PET-MAD-S 1.6 (machine-learned potential) run on SnP3 (R-3m), at 2 GPa finished: cell volume per atom = 20.1 Å^3/atom; vs experiment: SnP3 (R-3m) at ambient pressure: volume = 20.65 Å³/atom (diffraction)
PET-OMat-S (machine-learned potential) run on In2GaAlAs3P (Cm) finished: cell volume per atom = 25.7 Å^3/atom
PET-OMat-S (machine-learned potential) run on thortveitite-type In2Ge2O7 (C2/m), +1% uniaxial strain along [001] finished: cell volume per atom = 13.5 Å^3/atom; vs experiment: unstrained In2Ge2O7 (C2/m): volume = 12.73 Å³/atom (300 K, diffraction)
DFT (PBEsol) run on BeTeO4 (#82) finished: cell volume per atom = 15.0 Å^3/atom
DFT (PBE) run on Cd2AsF (P-6m2) finished: cell volume per atom = 23.7 Å^3/atom
PBE+U run on Bi4Ni3O6F6 (#217) finished: cell volume per atom = 15.1 Å^3/atom
PET-MAD-S 1.6 (machine-learned potential) run on Cu3NbSe3S (R3m) finished: cell volume per atom = 22.2 Å^3/atom
r2SCAN meta-GGA run on InCu (#123) finished: cell volume per atom = 17.0 Å^3/atom
PBE+D4 run on Cu2AuI3 (#156), -1.2% uniaxial strain along [11-20] finished: cell volume per atom = 29.0 Å^3/atom
PET-OMAD-S (machine-learned potential) run on SnPbSSe (#10) finished: cell volume per atom = 26.1 Å^3/atom
rev-vdW-DF2 run on hexagonal boron nitride, -1% biaxial strain in the (0001) plane finished: cell volume per atom = 8.7 Å^3/atom; vs experiment: unstrained BN (P63/mmc): volume = 9.04 Å³/atom (diffraction)
SevenNet-l3i5 (machine-learned potential) run on InGa2Sb2As (#156), at 6 GPa finished: cell volume per atom = 26.5 Å^3/atom